Computed values

CoPd2Ge5Sb3 in #1
functional: r2SCAN+rVV10
remark: doubtful: it includes the strain energy of another functional's geometry
excess enthalpy over a mechanical mixture of P-1 CoPd2Sb8 and P-1 CoPd2Ge8: 42.66 meV/atom

BaZrO3 in I4/mcm, Br substituting for O (6-fold site), 1 in 24
functional: r2SCAN+rVV10
energy of substitution: 5.90 eV

V2Sn2S5Se3 in Pm, As substituting for Se (site 2 of 3), 1 in 6
functional: r2SCAN+D3(BJ)
unit-cell edge length a: 6.490 Å
lattice parameter b: 3.600 Å
length of lattice vector c: 11.03 Å
average bond length at the dopant site (3 nearest neighbors): 2.607 Å
relative change in volume per atom: -0.931 %

Ba3SrPt3(11-20) slab in #148, 9.3 Å slab
functional: DFT (r2SCAN)
mean NN distance: 2.919 Å
film thickness measured between the outermost atomic centers: 8.882 Å
smallest interatomic separation: 2.707 Å

InAlS3 in #12, atomically thin sheet, layer count 2
functional: rVV10
theoretical energy gap: 1.23 eV

YScRh2Te2 in #115
functional: AM05
volume: 21.2 Å3/atom

Y5ScAsS5 in #1
functional: HISS
volume: 20.9 Å3/atom

Cd4SeTe2S in #6
functional: PET-OMAD-S (machine-learned potential)
bulk modulus: 46 GPa

Ta3AsP2 in #187, point defect Bi_P, 1/8 substitution
functional: DFT (r2SCAN)
unit-cell edge length a: 3.386 Å
length of lattice vector c: 10.20 Å
average bond length at the dopant site (6 nearest neighbors): 2.719 Å
relative change in volume per atom: 3.573 %

Sn3PbO8 in #6
functional: DFT-PBEsol
conduction-band effective mass: 0.14 m₀

2H delafossite CuAlO2(10-10) slab, 12.3 Å slab
functional: r2SCAN+D3(BJ)
γ_surf: 1.43 J/m²

wurtzite HgTe
functional: DFT (r2SCAN)
unit-cell edge length a: 4.644 Å
length of lattice vector c: 7.630 Å
mass density: 7.648 g/cc
mean NN distance: 2.848 Å
average bond length from Hg to its 4 closest atoms: 2.850 Å
measured: HgTe (sphalerite, F-43m): density = 8.0855 g/cm³ (298 K, X-ray density)

K2ThSnSe4 in P2/m, neutral H interstitial, 32-atom cell
functional: rev-vdW-DF2
theoretical largest energy gap near the Fermi level: 1.442 eV
theoretical HOMO-LUMO energy gap ΔEHL: 0.000 eV

Y2MnNi3Ga4 in #115, neutral point defect Vac_Ga (site 2 of 3), supercell of 30 atoms
functional: DFT (LDA)
N(E) within ~0.4 eV of EF: 0.701 states/eV per atom
spin polarization P close to the Fermi level: -6.87 %
largest local magnetic moment (spin contribution): 3.567 μ_B

InGa3N2As2 in P3m1, neutral As vacancy (next to 3 Ga and 1 In), 32-atom cell, from the pure elements
functional: DFT-PBEsol
remark: doubtful
ΔEf: -0.51 eV

CuInAl in #46, point defect Zn_Al, doped with 12.5% zinc
functional: DFT (r2SCAN)
N(E) within ~0.4 eV of EF: 0.341 states/eV per atom

Ca6SSe3Te2 in C2/m
functional: DFT (r2SCAN)
formation energy: -2.17 eV/atom

NiAs-type TiSe, point defect Sn_Ti, 1/18 substitution
functional: PET-OMat-S (machine-learned potential)
energy of substitution: 3.45 eV

Hf3Zr2SSe9 in P3m1, Bi substituting for Se (site 1 of 9), 1 in 36
functional: DFT (LDA)
remark: doubtful: the moment doesn't fit the electron count, so bands are partly filled on this k-mesh
total spin moment ms of the cell: 0.705 μ_B
largest local magnetic moment (spin contribution): 0.137 μ_B

cubic BaSi2, point defect Ti_Ba, 1/8 substitution
functional: PBEsol+SOC
total spin moment ms of the cell: 1.936 μ_B
largest local magnetic moment (spin contribution): 1.104 μ_B
maximum magnitude of the site-projected orbital moment: 0.032 μ_B

rock salt InAs in #225, point defect W_In, 1/16 substitution
functional: DFT-PBEsol
N(E) within ~0.4 eV of EF: 0.440 states/eV per atom

YRu2AsP in #42
functional: DFT (r2SCAN)
unit-cell edge length a: 5.781 Å
lattice parameter b: 5.786 Å
length of lattice vector c: 9.872 Å
mass density: 7.984 g/cc
mean NN distance: 2.503 Å
average bond length from Ru to its 4 closest atoms: 2.378 Å

Zr4C3P(11-20) slab in #166, 5.1 Å slab
functional: r2SCAN+SOC
N(E) within ~0.2 eV of EF: 0.440 states/eV per atom

CaTaN2(10-10) slab in #166, 5.4 Å slab
functional: DFT-PBEsol
electron work function: 3.74 eV

Pt3Cu4 in I4/mmm, (100) surface, 6.8 Å film
functional: hybrid DFT (HSE06)
N(E) within ~0.2 eV of EF: 0.354 states/eV per atom

ReB2-type RuB2 in P63/mmc, (10-10) surface, 10.0 Å film
functional: r2SCAN+rVV10
theoretical energy gap: 0.00 eV
measured: bulk RuB2 (orthorhombic layered, puckered boron honeycomb, Pmmn): band gap = 0 eV (metallic, no gap)

FrK2NbO4 in I-42m
functional: DD-RSH-CAM
theoretical energy gap: 7.32 eV

Hf3Zr2C3N2 in #8
functional: DFT (r2SCAN)
N(E) within ~0.4 eV of EF: 0.210 states/eV per atom

Hg3SSe2(010) slab in #9, 12.8 Å slab
functional: DFT (r2SCAN)
theoretical Eg (direct): 0.557 eV

Y2CoZn in P4/mmm, (110) surface, 9.6 Å film
functional: BLYP
theoretical energy gap: 0.00 eV

NbMo3Se7Te in #1, point defect W_Mo (next to 5 Se and 1 Te), 1/6 substitution
functional: r2SCAN+D3(BJ)
energy of substitution: 0.44 eV

Ba2IrO4 in #123
functional: r2SCAN+rVV10
remark: not the ground state
largest local magnetic moment (spin contribution): 1.347 μ_B
measured: Ba2IrO4 (I4/mmm): ordered moment = 0.34 μB (for Ir, muon spin rotation)